Simulation summary

CrCoO₄ in Cmcm, (010) plane strained biaxially by +2.4%, remaining dimensions unchanged
functional: DFT (PBE)
max. atomic spin moment ms: 2.442 μB
E_strain: 8.595 meV atom⁻¹
mean in-plane stress σ∥ (positive = tensile): 4.494 GPa

GaIn₂PAs₂ in Cm, under biaxial strain of +1% in the (001) plane
functional: DFT (PBEsol)
remark: without LO-TO splitting
highest optical phonon frequency at Γ: 333 cm-1

AgMoK₂Br₆ in Fm3̄m
functional: DFT (PBEsol)
enthalpy of formation: -1.04 eV atom⁻¹

CuIr in P4/mmm
functional: SCAN
near-Fermi-level density of states (DOS, window half-width ≈ 0.2 eV): 1.413 states/eV per atom
mean carrier speed at the Fermi energy: 3.679 10⁵ m/s

NaLaZr2O6 in Fm-3m
functional: DFT (PBEsol)
remark: doubtful: it includes the strain energy of another functional's geometry
enthalpy of formation: -3.13 eV atom⁻¹

ZrN in P6̄m2
functional: MACE-MPA-0 (machine-learned potential)
energy per atom referenced to the NiAs-type structure: 40.59 meV atom⁻¹

AlB₃N₄ in Imm2, at 4.5 GPa
functional: rev-vdW-DF2
remark: doubtful
electron effective mass m*: 1.68 m₀

beta-Ga2O3 in C2/m, +4.5% uniaxial strain along [100]
functional: DFT (PBEsol)
volume: 10.8 Å3/atom
experiment: unstrained Ga2O3 (C2/m): volume = 10.44 Å³/atom (273 K, diffraction)

Ni₂TiZrSi₄ in Pm, under biaxial strain of +3% in the (010) plane
functional: WC
near-Fermi-level density of states (DOS, window half-width ≈ 0.2 eV): 0.350 states/eV per atom

SnGe₄STe₄ in R3m
functional: rev-vdW-DF2
calculated bandgap: 0.57 eV

Mg₄AsI₅ in P6̄2m
functional: vdW-DF-cx
hole effective mass mh* harmonically averaged over directions: 0.905 m₀

InBAsBi in R3m
functional: PBE+D3(BJ)
near-Fermi-level density of states (DOS, window half-width ≈ 0.2 eV): 0.365 states/eV per atom
mean carrier speed at the Fermi energy: 9.278 10⁵ m/s

Cd3SeTe2 in P3m1, -3.6% uniaxial strain along [0001], other dimensions held
functional: DFT-LDA
remark: without LO-TO splitting
highest optical phonon frequency at Γ: 197 cm-1

high quartz (SiO₂), uniaxial strain ε = -1% along [112̄0]
functional: non-SCC DFTB (tight binding)
E_strain: 0.499 meV atom⁻¹
uniaxial stress (tension positive): -1.223 GPa

Ca₆CN₂Te in P4/mmm
functional: DFT (PBEsol)
enthalpy of formation: -0.64 eV atom⁻¹

CdHg2STe2 in P3m1
functional: Stillinger-Weber (force field)
bulk modulus B: 49 GPa

LiNaB₂O₄ in I4̄, uniaxial strain ε = -3.6% along [110]
functional: PET-OMat-S (machine-learned potential)
volume: 8.0 Å3/atom

Ga₆InAlAs₈ in I4̄2m, uniaxial strain ε = +1% along [100]
functional: DFT-LDA
length of lattice vector c: 22.61 angstrom
ρ: 5.270 g/cm^3
mean distance to the closest neighbouring atom: 2.448 angstrom
shortest bond length from Al to its first coordination sphere: 2.437 angstrom
longest Al–X distance (X = first-shell neighbor): 2.437 angstrom
average transverse strain: -0.315 %

AlTi₆Sb in P6̄m2, at 7.5 GPa
functional: rSCAN
calculated bandgap: 0.00 eV

Ti in Im3̄m
functional: DFT (PBE)
remark: doubtful: the cell is unstable against strain in DFT
elastic modulus C11: 92.45 GPa
elastic modulus C12: 113.6 GPa
elastic modulus C44: 41.19 GPa

Mo₃S₅Te, 2D form, at the lattice parameters of Hf₃S₅Te
functional: DFT (PBE)
remark: doubtful
work function Φ: 5.35 eV

Sn₂ZrHfS₈ in P3m1, under biaxial strain of +1.6% in the (0001) plane
functional: PET-OMAD-S+D3(BJ) (machine-learned potential)
volume: 21.4 Å3/atom

AlTi₃C₂ in P6₃/mmc
functional: optB88-vdW
volume: 12.8 Å3/atom

CuBiF4 in Cmmm
functional: SevenNet-l3i5 (machine-learned potential)
remark: doubtful: it relaxed to a cell whose proportions differ from the given one's by over 8%
volume: 16.0 Å3/atom

rock-salt LaS in Fm-3m
functional: SevenNet-l3i5 (machine-learned potential)
GH: 29.59 GPa
VRH Young's modulus: 79.40 GPa
elastic modulus C11: 183.7 GPa
elastic modulus C12: 33.28 GPa
elastic modulus C44: 13.97 GPa
Poisson's ratio νH in the Hill approximation: 0.341

BC2P in Pmm2
functional: DFT (PBEsol)
volume: 8.2 Å3/atom

Zr₃Si₃C₄Ge₂ in P3m1
functional: rev-vdW-DF2
enthalpy of formation: 0.02 eV atom⁻¹

PbSnSeTe, 2D form
functional: DFT (PBE)
mean distance to the closest neighbouring atom: 2.866 angstrom
thickness between the outermost atoms: 3.043 angstrom
lattice parameter a: 4.485 angstrom
b-axis lattice constant: 4.491 angstrom
average distance from the Pb site to its 3 nearest neighbors: 3.086 angstrom

PbB2GeO6 in R-3
functional: DFT (PBE)
calculated bandgap: 3.48 eV

ordered PbS₀.₇₅Te₀.₂₅ in Cm
functional: DFT (PBEsol)
enthalpy of formation: -0.37 eV atom⁻¹

Ni₆Tm₃Si₂ in Im3̄m
functional: DFT (PBE)
lattice parameter a: 8.690 angstrom

Sn₂Ag₃Pd₃ in Pmm2, under biaxial strain of -0.8% in the (100) plane
functional: r2SCAN meta-GGA
lattice parameter a: 4.741 angstrom
b-axis lattice constant: 5.812 angstrom
length of lattice vector c: 4.974 angstrom
ρ: 10.66 g/cm^3
mean distance to the closest neighbouring atom: 2.818 angstrom
shortest bond length from Ag to its first coordination sphere: 2.790 angstrom